Computed values

We ran PBE on ordered Sn0.3Ge0.3Si0.4 (Imm2, no. 44) (-0.75% uniaxial strain along [010]) (remark: doubtful) and found that its DOS near EF (about ±0.2 eV) is 0.089 states/eV per atom.
When ordered MnGa0.5Al0.5 (Pmmm, no. 47) (spins ferromagnetic) is calculated with PBE, the DOS near EF (about ±0.4 eV) is 0.551 states/eV per atom, the near-EF spin polarization is -37.93 % and the maximum atom-resolved spin moment is 2.392 μ_B.
When lithium indium oxide (R-3m, no. 166) (-1.5% uniaxial strain along [0001]) is calculated with PBE+D3(BJ), the lowest zone-center optical phonon frequency (negative if imaginary) is 144.9 cm^-1.
When tetragonal zirconium dioxide (+2.4% uniaxial strain along [001], other dimensions held) is calculated with PBEsol (remark: without LO-TO splitting), the ω_max(Γ) is 635 cm^-1. In the lab, unstrained ZrO2 (tetragonal, P42/nmc) shows a highest zone-centre phonon of 648 cm⁻¹ (powder, Raman spectroscopy).
When Sr2PbTiO6 (P4mm, no. 99) is calculated with PBE, the enthalpy of formation is -2.34 eV/atom.
We ran MACE-MPA-0 (machine-learned potential) on ordered PbHf0.5Zr0.5O3 (P4/mmm, no. 123) (at 4 GPa) and found that its lowest zone-center optical phonon frequency (negative if imaginary) is -117.9 cm^-1.
We ran vdW-DF-cx on SrAl2 (Fd-3m, no. 227) (on the lattice of CaAl2) and found that its DOS near EF (about ±0.2 eV) is 0.461 states/eV per atom.
When Ba2NiTl2O6 (Aea2, no. 41) is calculated with PBE+U, the enthalpy of formation is -1.80 eV/atom.
When WTi2VO8 (Cmm2, no. 35) is calculated with r2SCAN, the unit cell dimension a is 6.524 Å, the cell length b is 6.609 Å, the c lattice constant is 5.939 Å, the mass density is 5.947 g cm⁻³ and the avg. NN distance rNN is 1.937 Å.
We ran PBEsol on NbCoSn half-Heusler (-0.75% biaxial strain in the (001) plane) and found that its average volume per atom is 16.9 Å³ per atom. In the lab, unstrained NbCoSn (F-43m) shows a volume of 17.53 Å³/atom (diffraction).
When trigonal magnesium bismuthide is calculated with r2SCAN, the elastic stiffness c33 is 77.75 GPa, the elastic stiffness c44 is 14.04 GPa, the Hill-averaged Poisson ratio is 0.318, the polycrystalline P-wave velocity is 3.297 km s⁻¹, the transverse sound velocity vt of the polycrystalline aggregate is 1.703 km s⁻¹ and the elastic Debye temperature θD is 187.2 K. Experimentally, it has a longitudinal speed of sound of 3.12 km/s (polycrystal, resonant ultrasound spectroscopy), a transverse speed of sound of 1.522 km/s (polycrystal, resonant ultrasound spectroscopy) and a Debye temperature of 175 K (single crystal, calorimetric, T^3 term of low-temperature heat capacity).
We ran PBE on Zr2Nb2Cr5Mn3 (P63/mmc) and found that its total magnetic moment per atom is 0.24 μB/atom.
When Pb2TiTaO6 (P4/mmm) (+0.5% uniaxial strain along [100]) is calculated with PBEsol, the c lattice constant is 7.976 Å, the mass density is 9.634 g cm⁻³, the avg. NN distance rNN is 2.134 Å, the shortest center-to-vertex distance in the Pb coordination polyhedron is 2.690 Å, the maximum first-shell bond length around lead is 2.962 Å and the mean strain normal to the load axis is -0.125 %.
We ran r2SCAN on a sheet of CsF (remark: doubtful) and found that its hole effective mass mh* harmonically averaged over directions is 1.392 m_0.
We ran LDA on ordered Ga0.2Al0.8As (R3m, no. 160) (-1.2% uniaxial strain along [0001]) and found that its elastic strain energy is 1.349 meV atom⁻¹ and its σ (uniaxial, tension positive) is -1.615 GPa.
We ran revPBE+D3(BJ) on spinel cadmium thioaluminate (Fd-3m, no. 227) and found that its GH is 31.55 GPa, its aggregate Young's modulus Y (VRH) is 84.69 GPa, its elastic stiffness c11 is 107.5 GPa, its elastic stiffness c12 is 80.44 GPa and its elastic stiffness c44 is 55.01 GPa.
When Na3V6N11 (P4bm, no. 100) is calculated with PBEsol, the computed band-gap energy is 0.81 eV.
We ran PBEsol on TiSiC2 (P3m1, no. 156) (P3m1 order with 12% unlike pairs) (remark: doubtful: it includes the strain energy of another functional's geometry) and found that its enthalpy of formation is -0.17 eV/atom.
We ran HSE06@PBE on α-BiI (C2/m) (started as C2/m (form 2)) and found that its computed band-gap energy is 0.92 eV. Experiment gives it a band gap of 0.17 eV (roughly, a direct gap, at 80 K, by angle-resolved photoemission, on a single crystal).
We ran PBE on AuPSn2O6 (Pmm2, no. 25) and found that its computed band-gap energy is 0.29 eV.
When In4GaAlN6 (P3m1, no. 156) is calculated with PBEsol, the computed band-gap energy is 0.17 eV.
When nickel orthotellurate (R3, no. 146) is calculated with HSE06 (remark: not the ground state), the maximum atom-resolved spin moment is 1.702 μ_B. In experiments on Ni3TeO6 (R3), the ordered moment is 2.03 μB (for Ni, neutron powder diffraction).
We ran PBE on gallium(II) sulfide (Fm-3m, no. 225) and found that its average volume per atom is 18.3 Å³ per atom. As measured, GaS (P63/mmc) has a volume of 21.57 Å³/atom (diffraction).
When Bi2Se3 (Pnma) (+1% biaxial strain in the (100) plane) is calculated with PBE+D3(BJ), the elastic strain energy is 1.297 meV atom⁻¹ and the avg. in-plane stress (+ = tension) is 0.759 GPa.
We ran PBEsol on TiNiCd (P-62m, no. 189) and found that its enthalpy of formation is -0.11 eV/atom.
When SnMoSe2Te2 (P-6m2, no. 187) is calculated with PBE+D3(BJ), the enthalpy of formation is -0.28 eV/atom.
When Ru2PtAgAl (I4mm) is calculated with PBEsol, the average volume per atom is 14.3 Å³ per atom.
When HfTa2C3 (C2/m) (+3% uniaxial strain along [010], other dimensions held) is calculated with PBE, the avg. NN distance rNN is 2.255 Å, the shortest center-to-vertex distance in the Hf coordination polyhedron is 2.287 Å and the maximum first-shell bond length around hafnium is 2.327 Å.
When Zn2Ta2O7 (Fd-3m, no. 227) is calculated with HSE06@PBE, the computed band-gap energy is 3.20 eV.
We ran PBE+D3(BJ) on ordered In0.75Ga0.25S (P3m1, no. 156) (on the lattice of In3GaSe4) and found that its computed lowest direct bandgap is 0.444 eV.
When SnSi11 (P3m1, no. 156) is calculated with r2SCAN (remark: doubtful), the DOS near EF (about ±0.4 eV) is 0.055 states/eV per atom.
We ran PBEsol on TaNbS5 (Pm, no. 6) and found that its DOS near EF (about ±0.2 eV) is 0.576 states/eV per atom.